Calculations on ZnWO3 in C2/c with r²SCAN+U yield a shear modulus μ of 68 GPa and an E of 184 GPa.
Calculations on ZrRe₆B₃ in P6₃mc with r2SCAN meta-GGA yield a shear modulus μ of 145 GPa and an E of 379 GPa.
With r2SCAN meta-GGA, we obtain for MoMn₃Si₂C₂ in P3m1 a shear modulus μ of 94 GPa and an E of 244 GPa.
With r2SCAN meta-GGA, we obtain for Mn2Ir in Cmcm a shear modulus μ of 101 GPa and an E of 250 GPa.
Calculations on KMnGa3 in Pm-3m with r2SCAN meta-GGA yield a shear modulus μ of 38 GPa and an E of 92 GPa.
With r²SCAN+U, we obtain for Cr₂Ti₃SiO₁₀ in C2 a shear modulus μ of 71 GPa and an E of 183 GPa.
With r2SCAN meta-GGA, we obtain for LuYRh₈B₈ in P-4m2 a shear modulus μ of 101 GPa and an E of 266 GPa.
With r2SCAN meta-GGA, we obtain for Mn₃Ir₂Al in Fd-3m a shear modulus μ of 66 GPa and an E of 172 GPa.
With DFT (PBEsol), we obtain for Sb₂Te₃ in R-3m a shear modulus μ of 24 GPa and an E of 60 GPa. As measured, Sb2Te3 (R-3m) has a shear modulus of 18 GPa (polycrystal, 300 K, resonant ultrasound) and a Young's modulus of 45 GPa (polycrystal, 300 K, resonant ultrasound).
With r²SCAN+U, we obtain for Co2Mn3O8 in Pmn21 a shear modulus μ of 68 GPa and an E of 180 GPa.
Calculations on Mn₁₃O₁₆(PO₄)₂ in I4₁22 with r²SCAN+U yield a shear modulus μ of 80 GPa and an E of 208 GPa.
With r2SCAN meta-GGA, we obtain for Cu8In6RhSnO16 in P1 a shear modulus μ of 38 GPa and an E of 103 GPa.
Calculations on GdBrF in P6₃mc with r²SCAN+rVV10 yield a shear modulus μ of 25 GPa and an E of 64 GPa.
Calculations on Fe₄CoPt₂Ga in P4/mmm with r2SCAN meta-GGA yield a shear modulus μ of 83 GPa and an E of 217 GPa.
Calculations on monazite-type YPO₄ with r2SCAN meta-GGA yield a shear modulus μ of 66 GPa and an E of 171 GPa.
With r²SCAN+rVV10, we obtain for Ba₂Bi in I4/mmm a shear modulus μ of 16 GPa and an E of 39 GPa.
With r2SCAN meta-GGA, we obtain for TiNb3B8 in P6/mmm a shear modulus μ of 233 GPa and an E of 551 GPa.
Calculations on ThMn2Si2 in I4/mmm with r2SCAN meta-GGA yield a shear modulus μ of 78 GPa and an E of 189 GPa.
Calculations on Co₄Sn in R-3m with r2SCAN meta-GGA yield a shear modulus μ of 63 GPa and an E of 166 GPa.
Calculations on Cu₂NiCl₆ in C2/m with r²SCAN+U yield a shear modulus μ of 9 GPa and an E of 23 GPa.
Calculations on LuVN2 in R-3m with r2SCAN meta-GGA yield a shear modulus μ of 159 GPa and an E of 382 GPa.
With r2SCAN meta-GGA, we obtain for MgReN₃ in P2₁ a shear modulus μ of 26 GPa and an E of 68 GPa.
Calculations on KGd₄H₃Br₈ in P-6m2 with r2SCAN meta-GGA yield a shear modulus μ of 12 GPa and an E of 28 GPa.
Calculations on CmCoAl in Imma with r2SCAN meta-GGA yield a shear modulus μ of 51 GPa and an E of 128 GPa.
Calculations on Li2RuTaO6 in Pc with r2SCAN meta-GGA yield a shear modulus μ of 97 GPa and an E of 238 GPa.
With r2SCAN meta-GGA, we obtain for MnHf₂MoN₂ in Pmma a shear modulus μ of 146 GPa and an E of 358 GPa.
With r2SCAN meta-GGA, we obtain for AlB2-type ZrB₂ in P6/mmm a shear modulus μ of 237.5 GPa and an E of 538 GPa. In experiments on it, the shear modulus is 231.7 GPa (single crystal, 300 K, rectangular parallelepiped resonance) and the Young's modulus is 500 GPa (ceramic, 298 K).
With r2SCAN meta-GGA, we obtain for InGa7As8 in F-43m a shear modulus μ of 44 GPa and an E of 109 GPa.
Calculations on LiCr₄AlC₂ in Pmma with r2SCAN meta-GGA yield a shear modulus μ of 93 GPa and an E of 218 GPa.
Calculations on InPaO₄ in C2/c with r2SCAN meta-GGA yield a shear modulus μ of 68 GPa and an E of 182 GPa.
Calculations on Sr3MnSbF5 in P63mc with r²SCAN+U yield a shear modulus μ of 28 GPa and an E of 72 GPa.
Calculations on GaCr₂TiN₂ in P6₃/mmc with r2SCAN meta-GGA yield a shear modulus μ of 124 GPa and an E of 304 GPa.